With DFT-PBEsol, we obtain for Ti3WAl4 (C2) (remark: without LO-TO splitting) a highest zone-center phonon frequency of 404 cm-1.
Calculations on WPt2 (Immm) (at 4 GPa) with EAM (force field) (remark: without LO-TO splitting) yield a highest zone-center phonon frequency of 141 cm-1.
With PET-OMat-S (machine-learned potential), we obtain for VWIrPt (Pmmm) (remark: without LO-TO splitting) a highest zone-center phonon frequency of 230 cm-1.
With DFT (r2SCAN), we obtain for ordered Si0.5Ge0.5 (R3m) (remark: without LO-TO splitting) a highest zone-center phonon frequency of 415 cm-1. As measured, Si0.5Ge0.5 (diamond-type random alloy, Fd-3m) has a highest zone-centre phonon of 490 cm⁻¹ (film, 300 K, Raman scattering).
With DFT (LDA), we obtain for D022 VNi3 (remark: without LO-TO splitting) a highest zone-center phonon frequency of 287 cm-1.
Calculations on IrCo4 (I4/m) with PET-OMat-S (machine-learned potential) (remark: without LO-TO splitting) yield a highest zone-center phonon frequency of 227 cm-1.
Calculations on C15 ZrCr2 with DFT (r2SCAN) (remark: without LO-TO splitting) yield a highest zone-center phonon frequency of 329 cm-1.
With DFT (LDA), we obtain for BaCaNi (P21/m) (remark: without LO-TO splitting) a highest zone-center phonon frequency of 187 cm-1.
Calculations on HgZn3Se2Te2 (R3m) with DFT (r2SCAN) (remark: without LO-TO splitting) yield a highest zone-center phonon frequency of 220 cm-1.
With DFT-PBEsol, we obtain for MgWS4 (P2/c) (-4.5% biaxial strain in the (100) plane) (remark: without LO-TO splitting) a highest zone-center phonon frequency of 455 cm-1.
Calculations on ordered GaP0.6As0.4 (Imm2) with GFN1-xTB (tight binding) (remark: without LO-TO splitting) yield a highest zone-center phonon frequency of 336 cm-1.
Calculations on ScSbO4 (Cmmm) (+0.8% uniaxial strain along [010]) with DFT-PBEsol (remark: without LO-TO splitting) yield a highest zone-center phonon frequency of 752 cm-1.
With hybrid DFT (HSE06), we obtain for VPd2Zn (P4/mmm) (on the lattice of VNi2Zn) (remark: without LO-TO splitting) a highest zone-center phonon frequency of 367 cm-1.
With PET-OMat-S (machine-learned potential), we obtain for beta-BaZrF6 (+1.5% biaxial strain in the (001) plane) (remark: without LO-TO splitting) a highest zone-center phonon frequency of 533 cm-1.
Calculations on CaAgSi3 (I4mm) with DFT-PBEsol (remark: without LO-TO splitting) yield a highest zone-center phonon frequency of 374 cm-1.
With DFT (r2SCAN), we obtain for α-SnS (Pnma) (at 4 GPa) (remark: without LO-TO splitting) a highest zone-center phonon frequency of 297 cm-1.
With DFT-PBEsol, we obtain for Cu2CdSiSTe2Se (Cm) (+3.6% shear strain between [100] and [010]) (remark: without LO-TO splitting) a highest zone-center phonon frequency of 428 cm-1.
Calculations on PdAg5 (Cmmm) (+2.4% biaxial strain in the (100) plane) with DFT (r2SCAN) (remark: without LO-TO splitting) yield a highest zone-center phonon frequency of 165 cm-1.
With DFT-PBEsol, we obtain for Cu6TaVTe8 (P-4m2) (remark: without LO-TO splitting) a highest zone-center phonon frequency of 296 cm-1.
Calculations on Sc2RuIn (P4/mmm) (at 3 GPa) with hybrid DFT (HSE06) (remark: without LO-TO splitting) yield a highest zone-center phonon frequency of 320 cm-1.
Calculations on ordered PbSe0.8Te0.2 (R-3m) (-1% biaxial strain in the (0001) plane) with hybrid DFT (HSE06) (remark: without LO-TO splitting) yield a highest zone-center phonon frequency of 151 cm-1.
Calculations on MoAs2 (C2/m) (+1.6% biaxial strain in the (001) plane) with PET-MAD-S 1.6 (machine-learned potential) (remark: without LO-TO splitting) yield a highest zone-center phonon frequency of 266 cm-1.
Calculations on CaCu2P (I-4m2) with PET-OMat-S (machine-learned potential) (remark: without LO-TO splitting) yield a highest zone-center phonon frequency of 347 cm-1.
Calculations on HfSeH2 (Pmn21) with MACE-MPA-0 (machine-learned potential) (remark: without LO-TO splitting) yield a highest zone-center phonon frequency of 1228 cm-1.
Calculations on In4GaAsSb4 (Imm2) with DFT (r2SCAN) (remark: without LO-TO splitting) yield a highest zone-center phonon frequency of 209 cm-1.
With r²SCAN+rVV10, we obtain for 2H-MoTe2 (P63/mmc) (+3% shear strain between [1-100] and [0001]) (remark: without LO-TO splitting) a highest zone-center phonon frequency of 293 cm-1. As measured, unstrained MoTe2 (P63/mmc) has a highest zone-centre phonon of 290 cm⁻¹ (micro-Raman).
Calculations on γ-GeTe (Pnma) (+3% biaxial strain in the (001) plane) with rVV10 (remark: without LO-TO splitting) yield a highest zone-center phonon frequency of 148 cm-1. In the lab, unstrained GeTe (rhombohedral, R3m) shows a highest zone-centre phonon of 122 cm⁻¹ (A1 mode, Raman).
With hybrid DFT (HSE06), we obtain for rock-salt CdS (Fm-3m) (+4.5% uniaxial strain along [001], other dimensions held) (remark: without LO-TO splitting) a highest zone-center phonon frequency of 129 cm-1. In the lab, CdS (F-43m) shows a highest zone-centre phonon of 246 cm⁻¹ (film, 4.1 nm, 100 K, in situ resonant Raman).
Calculations on Ni2Ge (P63/mmc) with PET-OMat-S (machine-learned potential) (remark: without LO-TO splitting) yield a highest zone-center phonon frequency of 292 cm-1.
With DFT (r2SCAN), we obtain for Sb4Al3PAs6 (R3m) (remark: without LO-TO splitting) a highest zone-center phonon frequency of 478 cm-1.
With hybrid DFT (HSE06), we obtain for Rh3AsP (I212121) (+2.4% biaxial strain in the (100) plane) (remark: without LO-TO splitting) a highest zone-center phonon frequency of 378 cm-1.
Calculations on cubic BAs (F-43m) (+3% uniaxial strain along [001], other dimensions held) with GFN1-xTB (tight binding) (remark: without LO-TO splitting) yield a highest zone-center phonon frequency of 676 cm-1. Measurements on unstrained BAs (zinc blende, F-43m) find a highest zone-centre phonon of 698 cm⁻¹ (single crystal, 294 K, Raman spectroscopy).